Computed values

1. Mg$_5$SSe$_4$ [I4/mmm]: DFT-r2SCAN volume 19.8 Å³ per atom
2. NaInZrF$_6$ [P312]: LDA+U (remark: doubtful: it relaxed to a cell whose proportions differ from the given one's by over 8%) volume 16.6 Å³ per atom
3. MgScV2N [P4/mmm]: DFT-r2SCAN volume 14.2 Å³ per atom
4. HfTi$_2$InC [P4/mmm]: DFT-HSE06 volume 16.1 Å³ per atom
5. NaGaO$_2$ [I-42d], -2% biaxial strain in the (100) plane: DFT-r2SCAN volume 12.5 Å³ per atom [expt.: unstrained NaGaO2 (Pna21): volume = 13.12 Å³/atom (diffraction)]
6. Ir3In [I4/mmm]: r2SCAN+rVV10 volume 15.4 Å³ per atom
7. D022 TaAl$_3$, -0.5% biaxial strain in the (100) plane: DFT-HSE06 volume 15.6 Å³ per atom [expt.: unstrained TaAl3 (I4/mmm): volume = 15.75 Å³/atom (293 K, diffraction)]
8. Ba2TiGeO6 [Fm-3m]: DFT-PBEsol volume 12.2 Å³ per atom
9. Sn$_2$SiGe$_5$ [Cm]: DFT-HSE06 volume 25.2 Å³ per atom
10. Sc$_3$Co$_2$Ga [P4/mmm]: DFT-HSE06 (remark: doubtful) volume 17.3 Å³ per atom
11. TiNbVBi [I4/mmm], -1% biaxial strain in the (100) plane: DFT-PBEsol volume 17.5 Å³ per atom
12. GaBP2 [R3m], +1% biaxial strain in the (0001) plane: optPBE-vdW volume 16.6 Å³ per atom
13. Bi$_2$O$_2$Se [I4/mmm]: DFT-PBEsol volume 18.2 Å³ per atom [expt.: volume = 18.49 Å³/atom (diffraction)]
14. LaInAlGe$_2$ [P3m1]: DFT-PBEsol volume 23.7 Å³ per atom
15. F [Fmmm], at 2 GPa: PBEsol+D3 volume 12.4 Å³ per atom
16. rock-salt MgSe [Fm-3m], -1.2% uniaxial strain along [001]: PBEsol+D3 volume 20.1 Å³ per atom